1. CdZnSi₂O₆ (R3): PBEsol density ρ 5.601 g/cc, mean nearest-neighbour (NN) spacing 1.840 Å, lattice constant a 4.834 Å, ⟨dNN⟩ (Si site, 6-fold coordination) 1.804 Å
2. Ba₄SnZr₅O₁₅ (Cmmm): PBE density ρ 6.043 g/cc, mean nearest-neighbour (NN) spacing 2.278 Å, lattice constant a 5.964 Å, lattice constant b 29.80 Å, lattice parameter c 4.219 Å, ⟨dNN⟩ (Sn site, 12-fold coordination) 2.976 Å
3. SnZn₃Te₄ (P4/mmm): PBE density ρ 6.511 g/cc, mean nearest-neighbour (NN) spacing 2.862 Å, lattice constant a 4.240 Å, lattice parameter c 11.71 Å, ⟨dNN⟩ (Te site, 6-fold coordination) 2.974 Å
4. Mg₃ZnO₄ (C2/c): PBE density ρ 4.314 g/cc, mean nearest-neighbour (NN) spacing 2.123 Å, lattice constant a 10.45 Å, lattice constant b 6.039 Å, lattice parameter c 5.234 Å, angle between the a and c axes of the conventional cell 109.5 °
5. Co₂SiWO₇ (Cm): PBEsol density ρ 5.589 g/cc, mean nearest-neighbour (NN) spacing 1.763 Å, lattice constant a 6.297 Å, lattice constant b 8.490 Å, lattice parameter c 5.010 Å, angle between the a and c axes of the conventional cell 101.4 °
6. GeO2 (Fm-3m): r2SCAN density ρ 6.468 g/cc, mean nearest-neighbour (NN) spacing 2.059 Å, lattice constant a 4.754 Å, min. NN distance for Ge 2.059 Å; vs lab value: GeO2 (amorphous): density = 3.63 g/cm³ (290 K)
7. Ga4P (P-43m): rev-vdW-DF2 density ρ 4.979 g/cc, mean nearest-neighbour (NN) spacing 2.419 Å, lattice constant a 4.693 Å, ⟨dNN⟩ (P site, 4-fold coordination) 2.419 Å
8. SiGe₁₁ (P3m1): PBE density ρ 4.848 g/cc, mean nearest-neighbour (NN) spacing 2.476 Å, lattice constant a 4.044 Å, lattice parameter c 20.00 Å, ⟨dNN⟩ (Si site, 4-fold coordination) 2.459 Å
9. cubic ReO₃ (Pm3̄m): PBEsol density ρ 7.272 g/cc, mean nearest-neighbour (NN) spacing 1.884 Å, minimum first-shell distance around Re 1.884 Å, largest Re–ligand distance in the first coordination shell 1.884 Å; vs lab value: density = 7.38 g/cm³ (D0_9)
10. high-pressure rhombohedral KO₃Cl: r2SCAN density ρ 2.514 g/cc, mean nearest-neighbour (NN) spacing 1.769 Å, lattice constant a 5.743 Å, ⟨dNN⟩ (K site, 9-fold coordination) 2.936 Å; vs lab value: KO3Cl (monoclinic, P21/m): density = 2.32 g/cm³ (specific gravity)
11. Hf3Co3Ge2Si (P-6): PBEsol density ρ 11.30 g/cc, mean nearest-neighbour (NN) spacing 2.490 Å, lattice constant a 6.262 Å, lattice parameter c 3.832 Å, ⟨dNN⟩ (Hf site, 15-fold coordination) 2.932 Å
12. HfVN₂ (P6̄m2): PBEsol density ρ 9.085 g/cc, mean nearest-neighbour (NN) spacing 2.055 Å, lattice constant a 3.559 Å, lattice parameter c 4.290 Å, ⟨dNN⟩ (V site, 4-fold coordination) 2.077 Å
13. 2H-AlP: LDA density ρ 2.401 g/cc, mean nearest-neighbour (NN) spacing 2.350 Å, lattice constant a 3.833 Å, lattice parameter c 6.298 Å, ⟨dNN⟩ (P site, 4-fold coordination) 2.352 Å; vs lab value: AlP (zincblende, F-43m): density = 2.424 g/cm³ (calculated from unit cell)
14. Li₂CS₃ (P6₃/mcm): PBE density ρ 2.081 g/cc, mean nearest-neighbour (NN) spacing 2.031 Å, lattice constant a 5.825 Å, lattice parameter c 6.631 Å, mean first-shell distance at the S site 1.725 Å
15. HfZrCoP (P2₁/m): PBE density ρ 9.085 g/cc, mean nearest-neighbour (NN) spacing 2.480 Å, lattice constant a 5.231 Å, lattice constant b 3.618 Å, lattice parameter c 7.385 Å, angle between the a and c axes of the conventional cell 109.8 °
16. delta-Bi₂O₃ (Pn3̄m): LDA density ρ 9.433 g/cc, mean nearest-neighbour (NN) spacing 2.370 Å, lattice constant a 5.474 Å, ⟨dNN⟩ (Bi site, 6-fold coordination) 2.370 Å; vs lab value: a = 5.45 Å (diffraction); Bi2O3 (α, P21/c): density = 9.2 g/cm³ (directly measured density)